DFT results

Compound; Space group; System; Method; Calculated band gap Eg [eV]; expt.
tristrontium tungstate; Fm3̄m, No. 225; -; HSE06@PBE; 4.57; -
ZrCo₂Sb₂; P3̄m1, No. 164; -; AM05; 0.00; -
AuBGeS4; I-4; on the lattice of AgBGeS4; vdW-DF-cx; 1.12; -
RbZn₄As₃; P4/mmm, No. 123; (001) in-plane biaxial strain of +1%, no out-of-plane cell relaxation; HSE06; 0.53; unstrained RbZn4As3 (P4/mmm): band gap = 0.58 eV (polycrystal, Arrhenius fit of intrinsic resistivity above 595 K)
Sr2GaSiN; P21/m; -; MS2; 0.27; -
Au₂CdSiSe₄; I4̄2m, No. 121; -; M05; 1.54; -
MnHfF₆; Fm3̄m, No. 225; noncollinear tetrahedral spin configuration; HSE06; 6.12; -
CoAl5; P-3m1; -; r2SCAN+SOC; 0.00; -
In5P2Sb3; Imm2; -; CAM-B3LYP; 2.58; -
Sb4TeSe3Br4; P3m1; -; LDA; 0.73; -
Al₃Ga₃P₂As₄; P3m1, No. 156; -; GGA-PBEsol; 0.98; -
ordered Cs₂Cd₀.₅Zn₀.₅Ge; C2/m, No. 12; +1.5% (001) biaxial strain; r2SCANh; 0.95; -
ordered SnZnTe₀.₇₅Se₁.₂₅; Cmm2, No. 35; ordering with Cmm2 symmetry, 58% of pairs unlike; HSE06; 0.00; -
Li₂MnCl₄; I4̄2m, No. 121; parallel spin alignment; HSE06; 5.77; -
Ag₈CuSn₃; P3m1, No. 156; -; r2SCAN+SOC; 0.00; -
β-NaFeO2-type zinc germanium nitride; -; uniaxial [001] strain of -1%; HSE06; 3.34; unstrained ZnGeN2 (Pna21): band gap = 3.2 eV (powder, diffuse reflectance at room temperature)
C₃H₉In; P4₂/n, No. 86; under 1.5 GPa pressure; HSE06+D3(BJ); 5.21; -
Ag₇Al; Pmmm, No. 47; -; HSE06; 0.00; -
Sc₆S₂Se₂Te₅; C2/m, No. 12; -; rev-vdW-DF2; 0.36; -
C₁₄H₁₈Br₂At₂N₂; P1̄, No. 2; uniaxial [100] strain of +1.5%; GAM; 2.30; -
Bi₂SSe₂; C2/m, No. 12; -; AM05; 0.48; -
ZnPtAg3; Cm; -; r²SCAN; 0.00; -
Pt₅Cu₇; Cm, No. 8; +3% (001) biaxial strain; vdW-DF-C09; 0.00; -
USi3; Pm-3m; +1.5% biaxial strain in the (001) plane, other dimensions held; HSE06; 0.00; unstrained USi3 (cubic, Pm-3m): band gap = 0 eV (metallic, no gap)
C₂₀H₁₄N₄; P1̄, No. 2; -; CAM-B3LYP; 5.37; -
BaPbAu₂As₂; P3̄m1, No. 164; +1.6% (112̄0) biaxial strain; M06-SX; 0.00; -
Mg₄GaSn₅; P4/mmm, No. 123; -; optB88-vdW; 0.00; -
TiSn₄S₄Se₆; P3m1, No. 156; -; HSE06+D3(BJ); 0.98; -
YNbSe₄; I4₁/a, No. 88; -; PBEsol+DMFT; 0.62; -
C₄H₁₂P₁₀S₈; P1̄, No. 2; under 1 GPa pressure; HSE06+D3(BJ); 0.85; -
MnB2; P6/mmm; on the lattice of NbB2; HSE06; 0.00; unstrained MnB2 (P6/mmm): band gap = 0 eV (a metal, no gap)
AlGeTaO₆; P4₂nm, No. 102; -; r2SCAN0; 4.90; -